DFT results

According to PBE0@PBE, the (11-20) surface of wurtzite AlAs (space group P63mc, hexagonal) (t_film = 4.0 Å) has a computed smallest valence-to-conduction band gap at the same k-point of 3.540 eV. As measured, bulk AlAs (zincblende, F-43m) has a smallest direct gap of 2.95 eV (300 K). According to HSE06@PBE, Li2NbBiO6 (space group R-3, rhombohedral) has a computed smallest valence-to-conduction band gap at the same k-point of 3.140 eV. According to DFT (PBEsol), hexagonal WO3 (space group P6/mmm, hexagonal) has a computed smallest valence-to-conduction band gap at the same k-point of 1.367 eV. When WO3 (P21/c) is measured, the smallest direct gap is 3.5 eV (direct optical gap, photoelectrochemical). According to DFT (PBE), Cs4PdNiSb4 (space group C2/m, monoclinic) has a computed smallest valence-to-conduction band gap at the same k-point of 0.518 eV. At the PBE+D3(BJ) level, the (11-20) surface of CaAl2PbSi (space group P3m1, trigonal) (t_film = 4.3 Å) shows a computed smallest valence-to-conduction band gap at the same k-point of 0.766 eV. At the DFT (PBE) level, Al2GeSiO7 (space group Cm) shows a computed smallest valence-to-conduction band gap at the same k-point of 3.721 eV. According to HSE06 hybrid DFT, the (11-20) surface of NaBiS2 (space group R-3m) (16.1 Å film) has a computed smallest valence-to-conduction band gap at the same k-point of 2.230 eV. As measured, NaBiS2 (alloy, Fm-3m) has a band gap of 1.4 eV (nanostructure, optical absorption). According to DFT-LDA, a sheet of Sn2AsPCl2 (space group Pm) (1 layer) has a computed smallest valence-to-conduction band gap at the same k-point of 1.429 eV. At the HSE06@PBE level, a nanosheet of Bi4SeS5 (space group Pm, monoclinic) (1-layer slab) shows a computed smallest valence-to-conduction band gap at the same k-point of 1.927 eV. At the r2SCAN meta-GGA level, the (100) surface of SnGe (space group Pmna) (4.3 Å film, hydrogen-capped) shows a computed smallest valence-to-conduction band gap at the same k-point of 2.012 eV. According to PBE0@PBE, the (100) surface of HfGeO4 (space group Cmmm, orthorhombic) (t_film = 6.5 Å) has a computed smallest valence-to-conduction band gap at the same k-point of 4.341 eV. According to DFT (PBE), the (010) surface of Sc2AlIn3N6 (space group C2/m, monoclinic) (t_film = 14.3 Å) has a computed smallest valence-to-conduction band gap at the same k-point of 0.734 eV. According to HSE06@PBE, a nanosheet of InS (space group P63/mmc, hexagonal) (1-layer slab) has a computed smallest valence-to-conduction band gap at the same k-point of 2.753 eV. Measurements on bulk InS (Pnnm) find a smallest direct gap of 2.45 eV (single crystal, 290 K, electroreflectance). According to MS2, Mg3SSe2 (space group P3m1, trigonal) has a computed smallest valence-to-conduction band gap at the same k-point of 3.261 eV. At the DFT (PBEsol) level, the (110) surface of zinc-blende GaP (t_film = 3.9 Å) shows a computed smallest valence-to-conduction band gap at the same k-point of 1.996 eV. As measured, bulk GaP (F-43m) has a smallest direct gap of 2.76 eV (E0 transition). According to HSE06@PBE, Bi4SSe5 (space group C2/m, monoclinic) has a computed smallest valence-to-conduction band gap at the same k-point of 0.515 eV. At the PBE+D3(BJ) level, a nanosheet of Al2SeS (space group R3m, rhombohedral) (3 monolayers) shows a computed smallest valence-to-conduction band gap at the same k-point of 2.417 eV. According to HSE06 hybrid DFT, 3R-MoSSe (space group R3m) has a computed smallest valence-to-conduction band gap at the same k-point of 2.248 eV. According to HSE06@PBE, the (010) surface of SiO2 (space group Cc, monoclinic) (t_film = 13.2 Å) has a computed smallest valence-to-conduction band gap at the same k-point of 3.489 eV. As measured, bulk SiO2 (P42/mnm) has an optical gap of 8.75 eV (single crystal, 290 K, optical absorption threshold). According to HSE06 hybrid DFT, the (010) surface of H-LaBO3 (t_film = 7.7 Å) has a computed smallest valence-to-conduction band gap at the same k-point of 5.301 eV. According to HSE06@PBE, the (11-20) surface of CdGeO3 (space group R-3c) (7.9 Å film) has a computed smallest valence-to-conduction band gap at the same k-point of 2.445 eV. At the HSE06@PBE level, the (010) surface of AlBN2 (space group Cm, monoclinic) (t_film = 4.1 Å) shows a computed smallest valence-to-conduction band gap at the same k-point of 2.728 eV. At the HSE06@PBE level, Sn2S3Se (space group Cm, monoclinic) shows a computed smallest valence-to-conduction band gap at the same k-point of 1.920 eV. According to DFT (PBE), the (311) surface of diamond-cubic Ge (space group Fd-3m, cubic) (H-passivated thin film, t = 7.0 Å) has a computed smallest valence-to-conduction band gap at the same k-point of 1.601 eV. At the revPBE level, CuPt-ordered GaAlAs2 shows a computed smallest valence-to-conduction band gap at the same k-point of 1.004 eV. At the HSE06 hybrid DFT level, a nanosheet of GeSSe (space group P3m1, trigonal) (4 monolayers) (remark: doubtful: the step to a band edge, which was taken from another method's bands, may not hold here) shows a computed smallest valence-to-conduction band gap at the same k-point of 0.859 eV. According to HSE06@PBE, the (110) surface of zinc-blende CdS (t_film = 6.3 Å) has a computed smallest valence-to-conduction band gap at the same k-point of 2.596 eV. In experiments on bulk CdS (sphalerite, F-43m), the band gap is 2.4 eV. According to DFT (PBEsol), Cd5S3Se2 (space group I-4m2, tetragonal) has a computed smallest valence-to-conduction band gap at the same k-point of 0.713 eV. At the HSE06@PBE level, the (001) surface of rock-salt ZnO (space group Fm-3m) (6.4 Å film) shows a computed smallest valence-to-conduction band gap at the same k-point of 3.776 eV. In experiments on bulk ZnO (wurtzite, P63mc), the band gap is 3.4 eV (300 K). According to vdW-DF, a nanosheet of 6H-CdI2 (space group P-3m1, trigonal) (4 monolayers) has a computed smallest valence-to-conduction band gap at the same k-point of 2.372 eV. Measurements on CdI2 (P63mc) find a smallest direct gap of 3.8 eV (at an unstated temperature, by optical reflectivity, on a single crystal). According to DFT (PBE), the (110) surface of Mg3ZnO4 (space group P4/mmm, tetragonal) (t_film = 10.6 Å) has a computed smallest valence-to-conduction band gap at the same k-point of 2.903 eV. At the HSEsol level, the (11-20) surface of NaBeAs (space group P63/mmc, hexagonal) (t_film = 3.8 Å) shows a computed smallest valence-to-conduction band gap at the same k-point of 2.432 eV.